DFT results

- Mg2HgZnS4 (P3m1, No. 156): r2SCAN+D3(BJ) (remark: without LO-TO splitting) top zone-centre optical mode 393 1/cm
- TaRhIrAl (Pmmm): MACE-MPA-0 (machine-learned potential) (remark: without LO-TO splitting) top zone-centre optical mode 281 1/cm
- SrPbFeBiO6 (F-43m, No. 216), at the lattice parameters of SrPbFeNbO6: r2SCAN meta-GGA (remark: without LO-TO splitting) top zone-centre optical mode 714 1/cm
- La2Co4ZnGe3 (P-4m2): DFT (PBEsol) (remark: without LO-TO splitting) top zone-centre optical mode 261 1/cm
- ZrSe2 (P6_3mc, No. 186): DFT-LDA (remark: without LO-TO splitting) top zone-centre optical mode 264 1/cm
- Yb2O2Se (P-3m1, No. 164): DFT (PBEsol) (remark: without LO-TO splitting) top zone-centre optical mode 448 1/cm
- ScAsO3 (R3m, No. 160): r2SCAN meta-GGA (remark: without LO-TO splitting) top zone-centre optical mode 750 1/cm
- MgAs2 (I4122), at 4 GPa: DFT (PBEsol) (remark: without LO-TO splitting) top zone-centre optical mode 346 1/cm
- ZrPtNi4 (F-43m, No. 216): MACE-MPA-0 (machine-learned potential) (remark: without LO-TO splitting) top zone-centre optical mode 320 1/cm
- BaS2 (I4/mcm, No. 140): DFT (PBEsol) (remark: without LO-TO splitting) top zone-centre optical mode 474 1/cm; vs experiment: BaS2 (C2/c): highest zone-centre phonon 474 cm⁻¹ (nanostructure, Raman)
- Au2In2BiSb (R3m, No. 160): r2SCAN meta-GGA (remark: without LO-TO splitting) top zone-centre optical mode 125 1/cm
- SnAgSb (P4/nmm, No. 129): PET-OMat-S (machine-learned potential) (remark: without LO-TO splitting) top zone-centre optical mode 97 1/cm